According to r²SCAN, YSc2MgPt4 (R-3m) has a free-carrier plasma frequency of 5.14 eV, a square root of the mean-square Fermi velocity of 5.73 ×10⁵ m/s, a ρ·λ of 11.2 ×10⁻¹⁶ Ω m², a lowest Drude plasma frequency of 4.93 eV, a largest intraband plasma frequency of 5.24 eV and a resistivity–mean free path product along the best axis of 10.8 ×10⁻¹⁶ Ω m². According to r²SCAN, Hf2Pd9In (P4/mmm) has a free-carrier plasma frequency of 3.13 eV, a square root of the mean-square Fermi velocity of 5.37 ×10⁵ m/s, a ρ·λ of 29.2 ×10⁻¹⁶ Ω m², a lowest Drude plasma frequency of 2.81 eV, a largest intraband plasma frequency of 3.28 eV and a resistivity–mean free path product along the best axis of 25.9 ×10⁻¹⁶ Ω m². According to r²SCAN, Hf3Ni2AuZn3 (P-62m) has a free-carrier plasma frequency of 3.71 eV, a square root of the mean-square Fermi velocity of 3.85 ×10⁵ m/s, a ρ·λ of 15.4 ×10⁻¹⁶ Ω m², a lowest Drude plasma frequency of 2.51 eV, a largest intraband plasma frequency of 5.35 eV and a resistivity–mean free path product along the best axis of 7.93 ×10⁻¹⁶ Ω m². At the r²SCAN level, SrRuO3 (P63/mmc) shows a free-carrier plasma frequency of 1.88 eV, a square root of the mean-square Fermi velocity of 2.51 ×10⁵ m/s, a ρ·λ of 36.8 ×10⁻¹⁶ Ω m², a lowest Drude plasma frequency of 1.64 eV, a largest intraband plasma frequency of 1.99 eV and a resistivity–mean free path product along the best axis of 30.5 ×10⁻¹⁶ Ω m². Experiment gives SrRuO3 (Pnma) a plasma energy of 3.41 eV (film, Drude-Lorentz fit to ellipsometry).